First-principles data

Compound	Symmetry	System	Method	Remark	Result	experiment
ordered HgSe0.5Te0.5(100) surface	#31	4.5-Å-thick slab	HSE12	-	calculated lowest direct bandgap 2.170 eV	-
ordered Ga0.8Al0.2P0.2Sb0.8(100) surface	#44	6.4-Å-thick slab	HSE06 hybrid DFT	-	calculated lowest direct bandgap 0.668 eV	-
GeSc2Te4	I-4m2	(100) surface, 5.9 Å film	HSE06 hybrid DFT	-	calculated lowest direct bandgap 1.853 eV	-
As2BaHf(11-20) surface	#194	10.0-Å-thick slab	HSE06 hybrid DFT	doubtful	calculated lowest direct bandgap 0.239 eV	-
Mg2AgInSe4	Cm	(010) surface, 6.4 Å film	HISS	-	calculated lowest direct bandgap 2.200 eV	-
In4GaAs5	I-4m2	(100) surface, 8.5 Å film	BEEF-vdW	-	calculated lowest direct bandgap 0.798 eV	In0.8Ga0.2As (alloy, zinc blende, F-43m): band gap 0.56 eV (film, 77 K, photoluminescence)
α-cristobalite beryllium difluoride	-	-	DFT (PBEsol)	-	calculated lowest direct bandgap 8.185 eV	-
HgP2(100) surface	#33	19.6-Å-thick slab	HSE06 hybrid DFT	-	calculated lowest direct bandgap 2.116 eV	-
SSeW	#62	sheet, 3L	HISS	-	calculated lowest direct bandgap 2.165 eV; hole conductivity effective mass (directional harmonic mean) 0.748 m₀	SSeW (alloy, P63/mmc): optical gap 1.77 eV (1 layer, micro-photoluminescence peak)
ordered Cd0.4Zn0.6S0.8Se0.2(010) surface	#44	7.9-Å-thick slab	HISS	-	calculated lowest direct bandgap 2.902 eV	-
Ba2PSbSn(010) surface	#11	6.9-Å-thick slab	DFT-LDA	-	calculated lowest direct bandgap 0.752 eV	-
CdHgO2	R-3m	-	SOGGA	-	calculated lowest direct bandgap 0.323 eV	-